First-principles data

Calculations on FIrS (P3m1) with rVV10 yield a ΔH_f of -0.96 eV per atom.

Calculations on orthorhombic Sb2Se3 (-1% (100) biaxial strain) with rVV10 yield a frequency of the lowest Γ-point optical mode (negative values denote imaginary frequencies) of 11.77 cm-1.

Calculations on Sr2SiO4 (I4/mmm) with HSE06+BSE yield a refractive index at 589 nm including excitonic effects of 2.001. Experimentally, Sr2SiO4 (monoclinic, P21/c) has a refractive index of 1.728 (at 589 nm, least principal value).

With PET-OMat-S (machine-learned potential), we obtain for GaPSc2 (Cmcm) a volume of 19.6 Å³ per atom.

With DFT-r2SCAN, we obtain for Mg3SeTe3Zn (Cm) (remark: without LO-TO splitting) a highest Γ-point phonon frequency of 290 cm-1.

With r2SCAN+D3(BJ)-ATM+SOC, we obtain for AsIn6P3Sb2 (P3m1) (uniaxial strain ε = -1% along [1-100]) a strain energy of 0.665 meV per atom and a uniaxial stress (tension positive) of -0.737 GPa.

Calculations on W2GaC (R3m) (+1.2% biaxial strain in the (0001) plane) with DFT-HSE06 yield a volume of 13.2 Å³ per atom.

With Stillinger-Weber (force field), we obtain for S4Te3Zn7 (R3m) a volume of 23.5 Å³ per atom.

Calculations on FeNiPd (I4mm) with MACE-MPA-0 (machine-learned potential) yield a volume of 13.0 Å³ per atom.

With rVV10, we obtain for 1T-Te2Ti (remark: without LO-TO splitting) a highest Γ-point phonon frequency of 251 cm-1.

Calculations on AlInO2 (I4mm) with r2SCAN+D4 yield a frequency of the lowest Γ-point optical mode (negative values denote imaginary frequencies) of 208.0 cm-1, a direction-averaged optical dielectric constant of 4.453, a static refractive index n(0) averaged over directions of 2.110 and a birefringence (n_e − n_o) of 0.112.

With DFT-r2SCAN, we obtain for InNi2Pd (P4/mmm) a volume of 13.8 Å³ per atom.

With DFT-PBEsol, we obtain for Ru4NiPdAl4 (Amm2) (-1% uniaxial strain along [001]) a unit-cell parameter a of 4.181 Å, a lattice parameter b of 4.183 Å, a c of 15.02 Å, a D_calc of 8.566 g/cm³, a mean nearest-neighbor separation of 2.542 Å and a shortest bond length from Al to its first coordination sphere of 2.519 Å.

With MACE-MPA-0 (machine-learned potential), we obtain for Ge2LaMnPd (I-4m2) (external pressure of 20 GPa) a volume of 16.8 Å³ per atom.

With SG4, we obtain for AgSbSe (C2/m) a ΔH_f of -0.02 eV per atom.

With DFT-r2SCAN, we obtain for Hf2In2N (R-3m) a ρλ figure of merit for c-axis transport of 18.81 10⁻¹⁶ Ω m².

With DFT-PBEsol, we obtain for NbO12Rb4Ta3 (Im-3m) an electron effective mass m* of 0.39 m₀.

Calculations on AlB2Hf4Te (P-6m2) (lattice fixed to that of Hf4AlC2Te) with DFT-r2SCAN yield a mean nearest-neighbor separation of 2.472 Å and a ⟨d⟩ from the B site to its 6 NNs of 2.329 Å.

Calculations on WZ AlAs (external pressure of 4 GPa) with MS2 yield a volume of 21.9 Å³ per atom. In experiments on AlAs (F-43m) at ambient pressure, the volume is 22.67 Å³/atom (diffraction).

Calculations on CaLa2OSn (P4/mmm) with DFT-PBEsol yield a B_0 of 71 GPa.

Calculations on IrO4Ta (I41md) with TASK yield a calculated energy gap of 1.61 eV.

With DFT-HSE06, we obtain for Ta3Mo2 (I4/mmm) a DOS within ~0.2 eV of E_F of 0.792 states/eV per atom.

Calculations on O2Zn (Pa-3) (-1.5% (001) biaxial strain) with DFT-PBEsol yield a volume of 9.5 Å³ per atom.

With MS0, we obtain for Ag4Rh (I4/m) (uniaxial strain ε = +2.4% along [001]) a volume of 16.2 Å³ per atom.

Calculations on AsF8MgO2V (Cm) (lattice fixed to that of MgNbVO2F8) with HSE06+D3(BJ) yield a frequency of the lowest Γ-point optical mode (negative values denote imaginary frequencies) of 60.17 cm-1.

With SevenNet-l3i5 (machine-learned potential), we obtain for Ta2TiW (Fm-3m) a ΔH_f of -0.05 eV per atom.

Calculations on B4VZr2 (Immm) (-2.4% (001) biaxial strain) with DFT-PBEsol yield a DOS within ~0.2 eV of E_F of 0.404 states/eV per atom, a strain energy of 16.00 meV per atom and a mean in-plane stress (negative in compression) of -9.742 GPa.

Calculations on AlLuO6Sc2 (R3) with DFT-r2SCAN yield a direction-averaged optical dielectric constant of 4.062, a static refractive index n(0) averaged over directions of 2.015 and a birefringence (n_e − n_o) of -0.065.

Calculations on MoTi (Pm-3m) with DFT-HSE06 yield a DOS within ~0.2 eV of E_F of 1.498 states/eV per atom and a Fermi-surface average of v_F of 4.935 10⁵ m/s.

With DFT-PBEsol, we obtain for NbVAu2 (P4/mmm) (+1.5% biaxial strain in the (110) plane, other dimensions held) a frequency of the lowest Γ-point optical mode (negative values denote imaginary frequencies) of 75.21 cm-1.

Calculations on AlLaZn (Imm2) (+2% (001) biaxial strain) with DFT-r2SCAN yield a unit-cell parameter a of 4.767 Å, a lattice parameter b of 7.922 Å, a c of 7.469 Å, a D_calc of 5.445 g/cm³, a mean nearest-neighbor separation of 2.809 Å and a shortest bond length from Zn to its first coordination sphere of 2.613 Å.

Calculations on Sc3Co6CdIn2 (C2/m) with OFR2 yield a DOS within ~0.4 eV of E_F of 0.785 states/eV per atom.